{"compound": "HfTiN", "space_group": "Cmmm", "method": "vdW-DF-C09", "calculated band gap [eV]": 0.00}
{"compound": "RbGaO2", "space_group": "Fd-3m, No. 227", "method": "PBEsol", "volume [Å³ per atom]": 18.3}
{"compound": "TiTaMo6", "space_group": "P4/mmm", "system": "at 3 GPa", "method": "PBE", "ΔV/V0 [%]": -1.252}
{"compound": "Fe2NiB3", "space_group": "Cmcm, No. 63", "system": "-4.5% (001) biaxial strain", "method": "PBE", "maximum distance from B to its first-shell neighbors [Å]": 2.182, "perpendicular strain ε⊥ along the (001) normal [%]": 4.911}
{"compound": "ordered Ge0.5Sn0.5O2", "space_group": "I4_1md, No. 109", "method": "MS2", "remark": "doubtful: it includes the strain energy of another functional's geometry", "ΔEf [eV atom⁻¹]": -1.71}
{"compound": "InGaAlN3", "space_group": "P3m1, No. 156", "system": "-1.5% (0001) biaxial strain", "method": "LDA", "conduction-band effective mass [m₀]": 0.14}
{"compound": "CoNiSn", "space_group": "P3m1, No. 156", "experimental value": "CoNiSn (P63/mmc): volume 12.76 Å³/atom (diffraction)", "method": "SevenNet-0 (machine-learned potential)", "volume [Å³ per atom]": 13.8}
{"compound": "LiCoOSe", "space_group": "R3m, No. 160", "method": "LDA", "conduction-band effective mass [m₀]": 1.87}
{"compound": "Hf2TaNb2C5", "space_group": "C2/m, No. 12", "method": "PBEsol", "DOS within ~0.2 eV of EF [states/eV per atom]": 0.310}
{"compound": "rock-salt PbSe", "experimental value": "longitudinal speed of sound 3200 m/s (300 K, ultrasonic pulse-echo), transverse speed of sound 1750 m/s (300 K, ultrasonic pulse-echo), Debye temperature 138 K (200 K, calorimetric)", "method": "rSCAN", "longitudinal sound speed in the polycrystalline material [km s⁻¹]": 3.361, "polycrystalline transverse sound velocity [km s⁻¹]": 1.919, "θD^el [K]": 205.6}
{"compound": "BiSbTe3", "space_group": "Immm, No. 71", "method": "MACE-MPA-0 (machine-learned potential)", "frequency of the lowest Γ-point optical mode (negative values denote imaginary frequencies) [cm-1]": 10.05}
{"compound": "beta′-AgZn", "space_group": "Pm-3m", "method": "LAK", "DOS within ~0.2 eV of EF [states/eV per atom]": 0.248, "⟨vF⟩ [10⁵ m/s]": 14.86}
{"compound": "chlorargyrite (AgCl)", "system": "+1.6% axial strain in the [001] direction", "method": "GFN1-xTB (tight binding)", "E_strained − E_unstrained [meV atom⁻¹]": 1.325, "σ (uniaxial, tension positive) [GPa]": 1.199}
{"compound": "MnGe3SSe3", "space_group": "R3m, No. 160", "method": "PBE", "mass density [g/cm^3]": 5.258, "average nearest-neighbor distance [Å]": 2.742, "lattice parameter a [Å]": 3.927, "unit-cell edge length c [Å]": 38.44, "mean distance between the manganese site and the 6 closest atoms [Å]": 2.717}
{"compound": "YSc2InN4", "space_group": "Pmm2", "system": "+1% biaxial strain in the (001) plane", "method": "r²SCAN", "maximum distance from In to its first-shell neighbors [Å]": 2.418, "perpendicular strain ε⊥ along the (001) normal [%]": -0.511}
{"compound": "NbV2Si6", "space_group": "C222", "method": "PBE", "lattice parameter a [Å]": 4.691, "cell length b [Å]": 8.052, "unit-cell edge length c [Å]": 6.457, "mass density [g/cm^3]": 4.947, "average nearest-neighbor distance [Å]": 2.511}